Computed values

Crystal; Space group; Case; Theory; Remark; Result; measured
Cu2La2PbSn; P-6m2; (0001) in-plane biaxial strain of -0.8%; r²SCAN; -; "a-axis length 4.566 Å; c lattice constant 8.414 Å; density ρ 7.987 g/cm^3; mean NN distance 2.879 Å; shortest center-to-vertex distance in the Pb coordination polyhedron 2.636 Å; longest Pb–neighbour distance in the first coordination sphere 2.636 Å"; -
TaMn2Ga; P4/mmm; +2.4% biaxial strain in the (001) plane; PBEsol; -; "a-axis length 4.168 Å; c lattice constant 3.059 Å; density ρ 11.27 g/cm^3; mean NN distance 2.585 Å; shortest center-to-vertex distance in the Ta coordination polyhedron 2.585 Å; longest Ta–neighbour distance in the first coordination sphere 3.059 Å"; -
Ni3Cu3Ga2; Pmmm; -; r²SCAN; -; "a-axis length 3.615 Å; cell parameter along the b axis 3.680 Å; c lattice constant 6.920 Å; density ρ 9.131 g/cm^3; mean NN distance 2.491 Å; shortest center-to-vertex distance in the Cu coordination polyhedron 2.493 Å"; -
VS2H; R3m; -; HSE06+D3; -; "a-axis length 3.090 Å; c lattice constant 18.95 Å; density ρ 3.688 g/cm^3; mean NN distance 2.072 Å; shortest center-to-vertex distance in the V coordination polyhedron 1.784 Å; longest V–neighbour distance in the first coordination sphere 1.784 Å"; -
SrBi2SnO6; R3; -; HSE06; -; "a-axis length 6.000 Å; c lattice constant 15.24 Å; density ρ 7.553 g/cm^3; mean NN distance 2.157 Å; shortest center-to-vertex distance in the Bi coordination polyhedron 2.203 Å; longest Bi–neighbour distance in the first coordination sphere 2.675 Å"; -
Hf5N8Zr3; P2/m; -; r²SCAN; -; "a-axis length 5.574 Å; cell parameter along the b axis 3.206 Å; c lattice constant 10.65 Å; density ρ 11.33 g/cm^3; mean NN distance 2.248 Å; β angle of the conventional unit cell 100.2 °"; -
GeSi4Sn; Cm; -; r²SCAN; -; "a-axis length 13.24 Å; cell parameter along the b axis 3.996 Å; c lattice constant 5.669 Å; density ρ 3.718 g/cm^3; mean NN distance 2.394 Å; β angle of the conventional unit cell 115.2 °"; -
TaMnIr2; Pmmm; -; PBEsol; not the ground state; "a-axis length 3.754 Å; cell parameter along the b axis 3.876 Å; c lattice constant 3.892 Å; density ρ 18.19 g/cm^3; mean NN distance 2.698 Å; shortest center-to-vertex distance in the Mn coordination polyhedron 2.698 Å"; -
rhombohedral S; R-3; -; HSE06+D3; -; "a-axis length 10.92 Å; c lattice constant 4.537 Å; density ρ 2.044 g/cm^3; mean NN distance 2.044 Å; shortest center-to-vertex distance in the S coordination polyhedron 2.044 Å; longest S–neighbour distance in the first coordination sphere 2.044 Å"; a = 10.818, c = 4.28 Å, density = 2.14 g/cm³ (epsilon rhombohedral (S6 rings))
CrHfN3Nb; C2; -; r²SCAN; -; "a-axis length 5.385 Å; cell parameter along the b axis 9.333 Å; c lattice constant 3.084 Å; density ρ 9.549 g/cm^3; mean NN distance 2.146 Å"; -
alpha-krypton difluoride; I4/mmm; at 2 GPa; HSE06+D3; -; "a-axis length 4.017 Å; c lattice constant 6.444 Å; density ρ 3.890 g/cm^3; mean NN distance 1.875 Å; shortest center-to-vertex distance in the F coordination polyhedron 1.875 Å; longest F–neighbour distance in the first coordination sphere 1.875 Å"; "KrF2 (I4/mmm) at ambient pressure: a = 4.179, c = 6.489 Å (single crystal, 148 K, single-crystal X-ray diffraction); KrF2 (tetragonal) at ambient pressure: density = 3.24 g/cm³ (298 K)"
NiRh4; R-3m; -; PBEsol; -; "a-axis length 2.652 Å; c lattice constant 31.95 Å; density ρ 12.04 g/cm^3; mean NN distance 2.593 Å"; -
Co2Fe4Ni3Pt; Amm2; at 6 GPa; r²SCAN; -; "a-axis length 3.489 Å; cell parameter along the b axis 3.633 Å; c lattice constant 17.90 Å; density ρ 10.43 g/cm^3; mean NN distance 2.474 Å; shortest center-to-vertex distance in the Ni coordination polyhedron 2.441 Å"; -
AgFeS2 (silver iron sulfide); I-4; -; HSE06; -; "a-axis length 5.694 Å; c lattice constant 10.54 Å; density ρ 4.428 g/cm^3; mean NN distance 2.340 Å"; AgFeS2 (chalcopyrite, I-42d): density = 4.53 g/cm³
C3N2Ti6; C2/m; (010) in-plane biaxial strain of -1%; r²SCAN; -; "a-axis length 5.230 Å; cell parameter along the b axis 9.165 Å; c lattice constant 5.192 Å; density ρ 4.976 g/cm^3; mean NN distance 2.055 Å; shortest center-to-vertex distance in the C coordination polyhedron 2.022 Å"; -
B3C5U4; Pmm2; -; r²SCAN; -; "a-axis length 3.233 Å; cell parameter along the b axis 3.645 Å; c lattice constant 11.80 Å; density ρ 12.47 g/cm^3; mean NN distance 1.813 Å; shortest center-to-vertex distance in the C coordination polyhedron 1.480 Å"; -
MoNb12W3; I4/mmm; (001) in-plane biaxial strain of +1%; r²SCAN; -; "a-axis length 9.322 Å; c lattice constant 6.432 Å; density ρ 10.47 g/cm^3; mean NN distance 2.828 Å; shortest center-to-vertex distance in the Mo coordination polyhedron 2.827 Å; longest Mo–neighbour distance in the first coordination sphere 2.827 Å"; -
GeIr2SiZr; I4mm; uniaxial strain ε = -4.5% along [001]; r²SCAN; -; "a-axis length 4.060 Å; c lattice constant 28.72 Å; density ρ 12.13 g/cm^3; mean NN distance 2.464 Å; shortest center-to-vertex distance in the Ir coordination polyhedron 2.356 Å; longest Ir–neighbour distance in the first coordination sphere 2.431 Å"; -
Co4Ge3Ti; I4/mmm; (001) in-plane biaxial strain of +2.4%; PBEsol; -; "a-axis length 4.177 Å; c lattice constant 11.13 Å; density ρ 8.573 g/cm^3; mean NN distance 2.481 Å; shortest center-to-vertex distance in the Ti coordination polyhedron 2.520 Å; longest Ti–neighbour distance in the first coordination sphere 2.954 Å"; -
CrHf2N5TiW; Imm2; -; PBEsol; -; "a-axis length 3.082 Å; cell parameter along the b axis 4.327 Å; c lattice constant 15.18 Å; density ρ 11.66 g/cm^3; mean NN distance 2.112 Å"; -
LaF3 (lanthanum fluoride); P63/mmc; uniaxial strain ε = -1% along [0001]; PBEsol; -; "a-axis length 4.132 Å; c lattice constant 7.209 Å; density ρ 6.104 g/cm^3; mean NN distance 2.381 Å; shortest center-to-vertex distance in the F coordination polyhedron 2.380 Å; longest F–neighbour distance in the first coordination sphere 2.682 Å"; "unstrained LaF3 (P-3c1): density = 5.99 g/cm³; unstrained LaF3 (P63/mmc): a = 4.149 Å (290 K, Z=2 subcell)"
Ga2RhV5; P-4m2; -; r²SCAN; -; "a-axis length 4.719 Å; c lattice constant 4.808 Å; density ρ 7.707 g/cm^3; mean NN distance 2.420 Å"; -
Cu5Ni4; I4/mmm; -; r²SCAN; -; "a-axis length 7.465 Å; c lattice constant 3.546 Å; density ρ 9.286 g/cm^3; mean NN distance 2.446 Å"; -
HfZn3Zr2; I4/mmm; -; r²SCAN; -; "a-axis length 4.676 Å; c lattice constant 19.87 Å; density ρ 8.516 g/cm^3; mean NN distance 2.851 Å"; -